Calculated properties

Crystal	Space group	System	observed	Functional	Remark	Result
germanium	Cmcm	-	Ge (Fd-3m): volume = 22.63 Å³/atom (298 K, diffraction)	HSE06	-	volume 19.3 Å³ per atom
Li2RaGeSe4	I-42m	-	-	r2SCAN+D3(BJ)-ATM	-	volume 26.5 Å³ per atom
isokite (CaMgPO4F)	-	+1.12% shear, axes [100] and [010]	-	HSE06	-	computed smallest direct gap 7.697 eV
Cs6AgAu3I2	I4mm	-	-	r2SCAN	-	density 5.597 g/cm³; mean distance to the nearest neighbour 3.795 Å; lattice constant a 6.271 Å; lattice constant c 26.41 Å; mean distance from Au to its 14 nearest neighbours 4.047 Å; mean distance from Ag to its 14 nearest neighbours 4.066 Å
ZnAlSbS	R3m	-	-	PBEsol	-	energy of formation -0.39 eV per atom
wurtzite boron nitride	-	+1.12% shear, axes [1-100] and [11-20]	unstrained BN (hexagonal, AA' stacking, P63/mmc): highest zone-centre phonon = 1366 cm⁻¹ (Raman spectroscopy)	LDA	without LO-TO splitting	top optical phonon 1138 cm⁻¹
CsRbScInO4	P2/m	on the lattice of CsRbTlInO4	-	PBEsol	-	lowest optical phonon at the zone centre (negative if imaginary) -32.23 cm⁻¹; mean electronic relative permittivity 4.448; long-wavelength refractive index (mean over directions) 2.109
CsCuC2	P42/mmc	-	-	HSE06	doubtful: it includes the strain energy of another functional's geometry	energy of formation 0.23 eV per atom
Sn2GeSi2	R-3m	-	-	GFN1-xTB (tight binding)	-	lowest optical phonon at the zone centre (negative if imaginary) 16.12 cm⁻¹
BaZnGe	P63/mmc	(0001) biaxial strain, ε = +2.4%	unstrained BaZnGe (P63/mmc): volume = 27.68 Å³/atom (diffraction)	HSEsol	-	volume 27.8 Å³ per atom
MgMn3Se3Te	P3m1	-	-	PBEsol	not the ground state	volume 26.4 Å³ per atom
Cs5CuO2Te	P4/mmm	-	-	r2SCAN+D3(BJ)-ATM	doubtful	static permittivity 9.9
NaBiSn2O6	Imm2	-	-	r2SCAN	-	mean electron mass 0.74 electron masses
MgInAlSe4	I-4	(110) biaxial strain, ε = +1%	-	r2SCAN	-	energy relative to the unstrained cell 1.123 meV/atom; mean in-plane stress, positive in tension 0.655 GPa
MgZnPtO4	Imma	-	-	r2SCAN	-	static permittivity 9.4
WVN	P3m1	-	-	LDA	-	volume 11.1 Å³ per atom
Mg2SbAsO6	Cmcm	-	-	PBEsol	-	hole mass (harmonic mean over directions) 2.506 m_e; highest zone-centre vibration of the computed cell 932.0 cm⁻¹
lithium zinc phosphate	I-4	under uniaxial strain of -0.5% in the [100] direction	-	PBEsol	-	energy relative to the unstrained cell 0.051 meV/atom; uniaxial stress, positive in tension -0.276 GPa
Ca4SnGeP4	Cm	-	-	SCAN	-	hole mass (harmonic mean over directions) 0.313 m_e
Ag5AuIn2	I4/mmm	-	-	r2SCAN+SOC	-	density of states within about 0.2 eV of the Fermi level 0.292 states/eV per atom
Pb3Si3Ge2	Pmm2	-	-	PET-MAD-S 1.6 (machine-learned potential)	-	shear modulus (Hill average) 22.99 GPa; Young's modulus (Hill average) 60.36 GPa; highest zone-centre vibration of the computed cell 352.2 cm⁻¹; energy of mixing from Pb3Ge5 and Pb3Si5 in the Pmm2 structure 19.96 meV/atom; Poisson's ratio (Hill average) 0.313; longitudinal speed of sound in a polycrystal 3.657 km/s
AuSn	P21/m	-	-	LDA (VWN)	doubtful: it includes the strain energy of another functional's geometry	energy relative to the P63/mmc structure 30.88 meV/atom
K2HSI	P21/m	-	-	PBEsol	-	volume 30.5 Å³ per atom
BaCu2GaS4	I-42m	-	-	HSE06	doubtful: it includes the strain energy of another functional's geometry	energy of formation -0.93 eV per atom
magnesium peroxide	Pa-3	-1.5% (001) biaxial strain, out-of-plane dimension fixed	-	PBEsol+D3(BJ)	-	static permittivity 6.2
AgSn2Te3	Immm	+3% uniaxial strain along [010]	-	LDA	-	volume 28.1 Å³ per atom
MgCd2HgS4	I-42m	-	-	HSE06	-	computed band gap 2.20 eV
CdSiN2	I-42d	-	-	HSE06	-	computed band gap 2.93 eV
Rb3WO3F3	R3	-	-	PBEsol	-	lattice constant a 6.441 Å; lattice constant c 15.78 Å; density 4.791 g/cm³; mean distance to the nearest neighbour 2.176 Å; mean distance from Rb to its 6 nearest neighbours 2.844 Å
HfPt2Au	I4/mmm	(001) biaxial strain, ε = -0.5%	-	r2SCAN	-	lattice constant a 4.046 Å; lattice constant c 8.103 Å; density 19.17 g/cm³; mean distance to the nearest neighbour 2.861 Å; shortest distance from Au to its first shell of neighbours 2.861 Å; longest distance from Au to its first shell of neighbours 2.863 Å
Cd3Zn3S2Te4	Cm	+1.5% biaxial strain in the (001) plane	-	HSE06	without LO-TO splitting	top optical phonon 268 cm⁻¹
Sr2SbAsH2	Pm	-	-	r2SCAN+D3(BJ)-ATM+SOC	-	volume 24.1 Å³ per atom